compound	space group	system	functional	volume [Å³ per atom]	measured
Mg3Sn4GeO8	Pm	at 3 GPa	rev-vdW-DF2	15.2	-
C<sub>15</sub>H<sub>10</sub>O<sub>2</sub>	P-1	at 1.5 GPa	r2SCAN+D3(BJ)	8.5	C15H10O2 (P-1) at ambient pressure: volume 9.78 Å³/atom (296 K, diffraction)
Ge1 Pt4 Si2 Sn1 Zr4	Pm	-1.2% uniaxial strain along [001]	PET-OMAD-S (machine-learned potential)	19.4	-
mu-Ta<sub>7</sub>Co<sub>6</sub>	-	+1% biaxial strain in the (0001) plane	SevenNet-l3i5 (machine-learned potential)	14.5	-